DFT results

With HSE06, we obtain for a lead-for-tin substitution (Pb_Sn) in Ca2SnO4 (dicalcium stannate) [Pbam, no. 55] (1 in every 4 substituted) a computed largest gap near E_F of 3.838 eV and a computed E_gap (HOMO-LUMO) of 3.838 eV. In experiments on undoped Ca2SnO4 (Pbam), the band gap is 5.05 eV.
Calculations on intermetallic Ag2AuCu5 [Cmmm, no. 65] with PET-MAD-S 1.6 (machine-learned potential) yield an enthalpy of mixing ΔH_mix from the Cmmm end members Au3Cu5 and Ag3Cu5 of 2.156 meV/atom.
Calculations on Pt4Se3S [Pm-3m, no. 221] with SevenNet-l3i5 (machine-learned potential) yield a bulk modulus B_0 of 138 GPa.
With HSE06, we obtain for Sn3PbF12 [P4/mmm] a mean atomic volume of 22 Å3/atom.
With r²SCAN, we obtain for a neutral titanium vacancy (V_Ti) in magnesium titanium aluminum sulfide Mg2Ti3AlS8 [R-3m, no. 166] (simulation box of 28 atoms) a DOS within ~0.4 eV of E_F of 0.274 states/eV per atom, an electron spin polarization in an energy window around E_F of 62.37 %, a total spin moment per cell of 1.998 μ_B and a maximum local spin moment of 0.602 μ_B.
Calculations on a neutral Ba vacancy in BaAu2GaSi [P4/nmm] (30-atom cell) with vdW-DF-cx yield a DOS within ~0.4 eV of E_F of 0.502 states/eV per atom.
Calculations on a manganese-for-chromium substitution (Mn_Cr) (3-fold site) in chromium carbide Cr23C6 [Fm-3m, no. 225] (1 in every 23 substituted) with r2SCAN+rVV10 yield a DOS within ~0.4 eV of E_F of 0.802 states/eV per atom.
Calculations on a phosphorus-for-selenium substitution (P_Se) (site 2 of 4) in Zn7S3Se4 [R3m, no. 160] (1 in every 12 substituted) with sX-LDA (remark: doubtful: a missing or small moment may come from starting with too little spin, or none) yield a computed largest gap near E_F of 2.089 eV, a total spin moment per cell of 0.000 μ_B and a maximum local spin moment of 0.000 μ_B.
Calculations on a neutral titanium antisite on the palladium site (Ti_Pd) in intermetallic Ti2Pt3Pd3 [P6_3/mmc, no. 194] (48-atom cell, chemical potentials of the pure elements) with HSE06 (remark: doubtful: it includes the strain energy of another functional's geometry) yield a defect formation energy of 0.4 eV.
Calculations on the (100) face of rubidium lithium bromide RbLiBr2 [Immm, no. 71] (slab thickness = 10.7 Å) with vdW-DF3-opt2 yield an E_vac − E_VBM of 6.0 eV.
Calculations on a tellurium-for-magnesium substitution (Te_Mg) (site 2 of 2) in beta-magnesium molybdate [C2/m, no. 12] (1 in every 8 substituted) with HSE06 yield a computed largest gap near E_F of 3.118 eV and a computed E_gap (HOMO-LUMO) of 1.272 eV. As measured, undoped MgMoO4 (C2/m) has a band gap of 4.97 eV (single crystal, optical absorption edge).
Calculations on the cadmium zinc sulfide Cd5ZnS6 [R3, no. 146] with r²SCAN yield an a-axis length of 7.108 Å and a c of 20.05 Å.
Calculations on neutral carbon at an interstitial site (C_i) in barium gold silicide BaAu3Si [I4mm, no. 107] (25-atom cell, chemical potentials of the pure elements) with HSE06 (remark: doubtful: it includes the strain energy of another functional's geometry) yield a defect formation energy of 4.9 eV.
Calculations on the (100) face of intermetallic FePt4Pd4 [I4/mmm, no. 139] (slab thickness = 8.2 Å) with r²SCAN yield a DOS within ~0.2 eV of E_F of 0.889 states/eV per atom, an electron spin polarization in an energy window around E_F of -22.33 % and a maximum local spin moment of 3.585 μ_B.
Calculations on the (110) surface of Tl3In2I5 [C2/m] (9.2 Å film) with MS-B86bl yield a computed smallest valence-to-conduction band gap at the same k-point of 2.468 eV.
With PBEsol, we obtain for Pb4S3Se [P2_1/m, no. 11] a lowest zone-center optical phonon frequency (negative if imaginary) of 29.32 cm^-1.
With r²SCAN, we obtain for a platinum-for-titanium substitution (Pt_Ti) (site 3 of 4) in titanium vanadium oxide TiVO3 [P1, no. 1] (1 in every 8 substituted) (remark: not the ground state; doubtful: two programs disagree under PBEsol) a total spin moment per cell of 18 μ_B.
Calculations on a lithium-for-scandium substitution (Li_Sc) in rock-salt scandium monosulphide [Fm-3m, no. 225] (25% Li doping) with LDA yield a DOS within ~0.4 eV of E_F of 0.269 states/eV per atom.
With PBEsol, we obtain for intermetallic Ir5Co3 [Cmmm, no. 65] a DOS within ~0.4 eV of E_F of 1.334 states/eV per atom, an electron spin polarization in an energy window around E_F of 0.44 % and a maximum local spin moment of 1.143 μ_B.
Calculations on the calcium platinum hydride CaPtH4 [Immm, no. 71] with HSE06 yield a ΔE_f of -0.6 eV per atom.
Calculations on Al substituting for Ga (next to 2 Co and 3 Ga) in LaCoGa6 [P4/mmm] (1 in 24) with r²SCAN yield an a-axis length of 4.219 Å, a c of 8.043 Å, a doped-site bond distance d_avg, averaged over the 5 nearest neighbours of 2.539 Å and a relative change in volume per atom of -0.005 %.
With PBEsol, we obtain for the (001) face of perovskite GdVO3 (slab thickness = 7.9 Å) (remark: not the ground state) a DOS within ~0.2 eV of E_F of 0.584 states/eV per atom, an electron spin polarization in an energy window around E_F of 47.00 % and a maximum local spin moment of 6.870 μ_B.
With HISS+SOC, we obtain for the (11-20) face of barium calcium arsenide BaCaAs2 [P-6m2, no. 187] (slab thickness = 9.4 Å) a computed energy band gap of 0.4 eV.
With rVV10, we obtain for Sn4SeS3Te4 [Cm, no. 8] a mean atomic volume of 31 Å3/atom.
With HSE12s, we obtain for the (101) face of intermetallic Sc2HfIn3 [P4/mmm, no. 123] (slab thickness = 12.2 Å) a DOS within ~0.2 eV of E_F of 0.643 states/eV per atom.
With HSE06, we obtain for a neutral Ga-on-Hf antisite in Hf3Co2Ga4 [P3] (27-atom cell) a DOS within ~0.4 eV of E_F of 0.365 states/eV per atom.
Calculations on rutile titanium(IV) oxide with PBEsol yield a mean atomic volume of 10 Å3/atom. In the lab, it shows a volume of 10.41 Å³/atom (diffraction).
Calculations on a neutral bromine vacancy (V_Br) (4-fold site) in sodium tin bromide Na2SnBr4 [Cmmm, no. 65] (28-atom cell, chemical potentials of the pure elements) with optB86b-vdW (remark: doubtful: it includes the strain energy of another functional's geometry) yield a defect formation energy of 3.2 eV.
With LDA, we obtain for Nb substituting for Sn (site 2 of 3) in HfSn3S8 [Pm] (1 in 6) (remark: doubtful: it includes the strain energy of another functional's geometry) a substitution energy E_sub of -2.2 eV.
Calculations on a niobium-for-germanium substitution (Nb_Ge) in zinc metagermanate ilmenite (7.14% Nb doping) with r²SCAN yield an a-axis length of 4.997 Å, a c of 13.85 Å, a doped-site bond distance d_avg, averaged over the 6 nearest neighbours of 2.038 Å and a relative change in volume per atom of 1.204 %.
With r2SCAN+D4, we obtain for a neutral S vacancy (5-fold site) in LiSbS2 [R-3] (48-atom cell, from the pure elements) a defect formation energy of 1.9 eV.
With PET-MAD-S 1.6 (machine-learned potential), we obtain for the (010) face of intermetallic TaRu6Ga5 [Cmmm, no. 65] (slab thickness = 6.4 Å) a surface energy of 2.0 J m-2.